Task: estimate the PET-MAD-S 1.6 (machine-learned potential) result for neutral V_Sb in chalcopyrite ZnGeSb2 (32-atom cell, from the pure elements).
Answer: E_form 1.94 eV

Q: What does OFR2 give for TaVMo (Imma) (remark: doubtful: it includes the strain energy of another functional's geometry)?
A: The ΔE_f is -0.13 eV per atom.

Q: What does GGA-PBEsol give for monoclinic LaSi (P21/m)?
A: The calculated band-gap energy is 0.00 eV.
In experiments on LaSi (Pnma), the band gap is 0 eV (a metal, no gap).

Q: What does OFR2 give for the (11-20) surface of RbLiGeF6 (P312) (10.4 Å film)?
A: The IP is 6.63 eV.

Task: estimate the r2SCAN+SOC result for orthorhombic MoW6 (Fmmm).
Answer: ΔE_f 0.01 eV per atom

Task: estimate the v2-sregTM result for neutral Mg_Co in cubic CoRuVMg (F-43m) (32-atom cell) (remark: doubtful: the average over energy may be far from the value at the Fermi level itself, and can even change the other way).
Answer: DOS within ~0.4 eV of E_F 0.443 states/eV per atom

Q: What does r²SCAN give for Ni_Ti in orthorhombic Ti2CaO4 (Cmcm) (1 in 12)?
A: The DOS within ~0.4 eV of E_F is 0.335 states/eV per atom, the spin polarisation near the Fermi level is 4.51 %, the total spin magnetic moment of the cell is 1.974 μB and the largest on-site spin moment is 1.649 μB.

Q: What does r²SCAN give for Ni_Cu (site 9 of 10) in triclinic Cu19Ag (P-1) (1 in 38)?
A: The unit-cell parameter a is 4.408 Å, the lattice parameter b is 5.696 Å, the lattice parameter c is 9.891 Å, the doped-site bond distance d_avg, averaged over the 12 nearest neighbours is 2.518 Å and the ΔV/V (per-atom volumes) is -0.285 %.

Q: What does r2SCAN+D4 give for a neutral Tl vacancy in CaTl2O4 (Cmcm) (42-atom cell, from the pure elements)?
A: The E_form is 5.88 eV.

Q: What does GGA-PBEsol give for hexagonal AlHf4C3 (P63/mmc)?
A: The DOS within ~0.4 eV of E_F is 0.216 states/eV per atom, the arithmetic mean of the Voigt and Reuss shear moduli is 140.1 GPa, the E_Hill is 332.8 GPa, the stiffness matrix element C11 is 387.1 GPa, the stiffness matrix element C12 is 85.19 GPa and the stiffness matrix element C13 is 85.06 GPa.

Task: estimate the LAK result for monoclinic CrSeI (P21/m).
Answer: calculated maximum bandgap in the neighbourhood of the Fermi energy 1.069 eV and calculated electronic gap between occupied and empty levels 1.069 eV

Task: estimate the BEEF-vdW result for Pb_Ti in orthorhombic Ta2TiZrN4 (Pmm2) (1 in 4).
Answer: DOS within ~0.4 eV of E_F 0.373 states/eV per atom